Calculated properties

GGA-PBEsol run on CaCl2-type CaBr2 in Pnnm, -1.2% biaxial strain in the (100) plane finished: lattice constant a = 6.596 Å, lattice constant b = 6.768 Å, lattice constant c = 4.253 Å, density = 3.497 g/cm³, mean distance to the nearest neighbour = 2.861 Å, shortest distance from Ca to its first shell of neighbours = 2.861 Å; vs measured: CaBr2 (Pnnm): a = 6.584, b = 6.871, c = 4.342 Å (diffraction, on the paper's own axes); unstrained CaBr2 (Pnnm): density 3.3 g/cm³ (298 K)
RPBE run on TiTaSi4 in F222, 4 GPa finished: density of states within about 0.2 eV of the Fermi level = 0.255 states/eV per atom